Calculated properties

Task: estimate the PBEsol result for Hf4CuZn3 in P4/mmm.
Answer: elastic modulus C33 151.4 GPa, elastic modulus C44 72.08 GPa, νH 0.362, longitudinal wave speed cL in a polycrystal 3.930 km s⁻¹, polycrystalline transverse sound velocity 1.829 km s⁻¹ and Debye characteristic temperature from elastic data 238.2 K

Task: estimate the HSE06 result for W substituting for Hf (18-fold site) in Hf2Ni12P7 in P-6 (1 in 4).
Answer: substitution energy 3.36 eV

Task: estimate the HISS result for the (100) face of YFe4As2 in P42/mnm (t_film = 7.1 Å).
Answer: calculated band-gap energy 0.00 eV

Q: What does r2SCAN give for MnPtCo2Ni4B8 in Cm?
A: The formation energy per atom is -0.21 eV atom⁻¹.

Task: estimate the r2SCAN result for the (010) surface of InGa2P2Sb in Imm2 (8.2 Å film).
Answer: mean nearest-neighbor separation 2.448 Å, z_max − z_min of the slab's atomic positions 6.819 Å and minimum nearest-neighbour distance 2.337 Å

Task: estimate the r2SCAN result for a sheet of CoTeS in P3m1 (2 layers).
Answer: calculated band-gap energy 0.00 eV

Q: What does MACE-MPA-0 (machine-learned potential) give for K4Ag2Au2SeS3 in Imm2?
A: The mean atomic volume is 26.9 Å3/atom.

Q: What does HSE06+SOC give for magnesium peroxide in Pa-3?
A: The calculated largest Eg near the Fermi energy is 6.347 eV and the calculated energy gap between occupied and unoccupied states is 6.347 eV.
Experiment gives MgO2 (Pa-3) an optical gap of 4.41 eV (nanostructure, UV-Vis absorption).

Task: estimate the PBEsol result for the (110) face of PdNi2Al3 in P4/mmm (t_film = 10.3 Å).
Answer: density of states within about 0.2 eV of the Fermi energy 0.449 states/eV per atom

Q: What does PBEsol give for La5PbSiO12 in C2?
A: The density of states within about 0.4 eV of the Fermi energy is 0.613 states/eV per atom, the GH is 50.41 GPa, the E_VRH is 134.1 GPa, the maximum zone-centre phonon frequency ω_max of the modelled cell is 602.3 cm-1, the νH is 0.330 and the longitudinal wave speed cL in a polycrystal is 5.537 km s⁻¹.

Task: estimate the r2SCAN result for ZnAlGaSiAs4 in I-4.
Answer: formation energy per atom -0.41 eV atom⁻¹

Q: What does PBEsol give for half-Heusler ErNiSb in F-43m?
A: The lattice constant a is 6.251 Å.
In experiments on it, a = 6.267 Å (polycrystal, powder X-ray diffraction).

Task: estimate the HSE12s result for the (11-20) face of Li2BaSrBi2 in P-3m1 (t_film = 7.4 Å).
Answer: calculated min. direct gap 0.856 eV

Task: estimate the PBEsol result for oxygen-site nitrogen (site 2 of 2) in a sheet of molybdenum(VI) dichloride dioxide (1 of 8 replaced).
Answer: EA 7.45 eV

Q: What does PBEsol give for a (001) thin film of SrMg2Ag (with a thickness of about 13 Å)?
A: The lattice constant a is 4.438 Å, the b-axis lattice constant is 11.18 Å, the mean nearest-neighbor separation is 2.911 Å and the out-of-plane distance between the outermost atoms is 11.39 Å.

Task: estimate the DD-RSH-CAM result for arsenic-site tin (site 2 of 2) in Cs2As3 in Fmmm (1 of 18 replaced).
Answer: calculated largest Eg near the Fermi energy 0.913 eV, calculated energy gap between occupied and unoccupied states 0.913 eV, net spin magnetic moment per cell 1 μ_B and maximum spin magnetic moment on a single atom 0.170 μ_B